Simulation summary

1. gold(I) sulfide (Au2S) [Pn-3m, cubic]: PBEsol (remark: without LO-TO splitting) top zone-centre optical mode 409 cm-1
2. Nowotny–Juza CdLiP: WC (remark: without LO-TO splitting) top zone-centre optical mode 297 cm-1
3. half-Heusler NiSiTi: PBEsol (remark: without LO-TO splitting) top zone-centre optical mode 343 cm-1
4. zinc-blende ZnTe, -0.8% biaxial strain in the (001) plane: Stillinger-Weber (force field) (remark: without LO-TO splitting) top zone-centre optical mode 282 cm-1; vs lab value: unstrained ZnTe (zinc blende, F-43m): highest zone-centre phonon 177 cm⁻¹ (single crystal, 300 K, off-resonance Raman)